Simulation summary

At the evGW0@PBEsol level, Rb₂CuAuCl₂Br₄ [I4/mmm] (P = 1 GPa) shows a theoretical smallest direct gap of 0.959 eV.

At the DD-r²SCANH level, SrZnGe₂O₆ [R3̄] shows a theoretical band gap of 6.49 eV.

According to PET-OMat-S (machine-learned potential), Hf₂NbGa [Cmcm] has a lowest optical phonon at the zone centre (negative if imaginary) of 67.12 cm⁻¹.

According to revM11, K₃TaSeTe₃ [R3m] (ε = +1% along [0001], all other strain components zero) has a theoretical smallest direct gap of 6.275 eV.

According to LDA (VWN), TiCoCu [I4mm] (P = 7.5 GPa) has a magnetic moment of 0.00 μB/atom.

According to MACE-MPA-0 (machine-learned potential), Sc2In2AlN5 [R-3m] (R-3m order with 25% unlike pairs) has a shear modulus (Hill average) of 104.6 GPa, a Young's modulus (Hill average) of 265.3 GPa, an elastic constant C11 of 369.1 GPa, an elastic constant C12 of 139.6 GPa, an elastic constant C13 of 93.00 GPa and an elastic constant C33 of 332.1 GPa.

At the PET-OMat-S (machine-learned potential) level, BaCdIn [C2/m] shows a formation energy of -0.42 eV/atom.

At the HISS level, Ta₂CrCo [P4/mmm] (remark: without LO-TO splitting) shows a highest zone-center phonon of 330 cm-1.

At the DFT-HSE06 level, Zn₃STe₂ [P3m1] (uniaxial strain ∥ [11̄00]: -0.5%) shows a lattice constant a of 4.163 Å, a lattice constant c of 20.57 Å, a density of 5.182 g/cm³, a mean distance to the nearest neighbour of 2.498 Å, a shortest distance from S to its first shell of neighbours of 2.346 Å and a longest distance from S to its first shell of neighbours of 2.493 Å.

At the DFT-PBEsol level, V₂CrMn [P4/mmm] shows a density of states within about 0.2 eV of the Fermi level of 0.580 states/eV per atom, a mean Fermi velocity of 4.542 10⁵ m/s, a shear modulus (Hill average) of 110.5 GPa, a Young's modulus (Hill average) of 289.4 GPa, an elastic constant C11 of 392.7 GPa and an elastic constant C12 of 230.2 GPa.

According to DFT-r2SCAN, MgCd₂Zn₄Te₇ [R3m] ((0001) in-plane biaxial strain of +0.75%) has a lattice constant a of 4.471 Å, a lattice constant c of 76.32 Å, a density of 5.293 g/cm³, a mean distance to the nearest neighbour of 2.690 Å, a shortest distance from Te to its first shell of neighbours of 2.644 Å and a longest distance from Te to its first shell of neighbours of 2.828 Å.

At the GW (G₀W₀@r²SCAN) level, C₉H₈ClNO₃ [P1̄] (P = 6 GPa) shows a theoretical band gap of 4.69 eV.

At the DFT-PBEsol level, TaFe [Pm3̄m] (↑↑↓↓ spin order) shows a magnetic moment of 0.00 μB/atom.

At the HSEsol level, MoPt [Pmma] shows a theoretical band gap of 0.00 eV.

According to DFT (LDA), ordered Mg₀.₅Cd₀.₅Te [P4̄m2] has a hole mass (harmonic mean over directions) of 0.274 m_e, a shear modulus (Hill average) of 13.37 GPa, a Young's modulus (Hill average) of 36.29 GPa, an elastic constant C11 of 64.12 GPa and an elastic constant C12 of 26.62 GPa.

At the DFT-HSE06 level, CaSn2S3 [P-3m1] (at 4.5 GPa) shows a volume of 22.9 Å³/atom.

According to DFT-r2SCAN, Nb8Re [I4/mmm] has a bulk modulus of 193 GPa.

Experimentally, unstrained MnSe (NaCl type, Fm-3m) has a band gap of 2.5 eV. According to PBEsol+DMFT, MnSe [Cmcm] (on the lattice of TiSe) has a theoretical band gap of 0.00 eV.

At the DFT-HSE06 level, Sn₂CdHgTe₄ [P2/m] shows a theoretical band gap of 0.00 eV.

According to DFT-PBEsol, NbRh₄Al [F4̄3m] has a volume of 15.0 Å³/atom.

At the DFT-r2SCAN level, MoCoSi [P4/nmm] shows a formation energy of -0.35 eV/atom.

At the DFT-r2SCAN level, TaNbCo₅Ni [P4/mmm] shows a lattice constant a of 3.630 Å, a lattice constant c of 7.115 Å, a density of 11.11 g/cm³ and a mean distance to the nearest neighbour of 2.541 Å.

According to DFT-PBEsol, K₂TaBr₆ [Fm3̄m] ((001) in-plane biaxial strain of -0.75%) has a density of states within about 0.2 eV of the Fermi level of 0.862 states/eV per atom, an energy relative to the unstrained cell of 0.257 meV/atom and a mean in-plane stress, positive in tension of -0.174 GPa.

At the DFT-r2SCAN level, Li₂MgSnTe₄ [I4̄] (remark: doubtful) shows an electron effective mass of 0.61 m_e.

According to MACE-MPA-0 (machine-learned potential), Mg₆SSe₄Te [P3m1] has a formation energy of -1.21 eV/atom.

According to MS-PBEl, BaLuCuFeO₅ [P4mm] (uniaxial strain ∥ [110]: +0.75%) (remark: not the ground state) has a density of states within about 0.2 eV of the Fermi level of 0.127 states/eV per atom, a spin polarisation near the Fermi level of 15.23 % and a largest spin moment on one atom of 3.960 μB.

At the DFT-PBEsol level, ordered AlP₀.₆As₀.₄ [C2] shows a volume of 21.4 Å³/atom.

According to DFT-PBEsol, Hf₂TaVSi₄ [Pmm2] has a density of states within about 0.2 eV of the Fermi level of 0.506 states/eV per atom.

According to DFT-r2SCAN, Gd₃NiAl₃Ge₂ [P6̄2m] has a reflectance at 589 nm of 50.91 %, a refractive index at 589 nm of 3.940, an extinction coefficient at 589 nm of 2.775, a refractive index at 193 nm of 1.264 and an extinction coefficient at 193 nm of 2.209.

At the DFT-r2SCAN level, Ca5Mn5O13 [P4/m] (remark: not the ground state) shows a formation energy of -2.62 eV/atom.

In the lab, unstrained Pt5Ga3 (Cmmm) shows a volume of 14.74 Å³/atom (diffraction). At the DFT-HSE06 level, Pt₅Ga₃ [Pbam] (uniaxial strain ∥ [001]: -3%) shows a volume of 14.8 Å³/atom.

At the DFT-PBEsol level, Ru4LiGaGe2 [P4/mmm] shows a volume of 13.0 Å³/atom.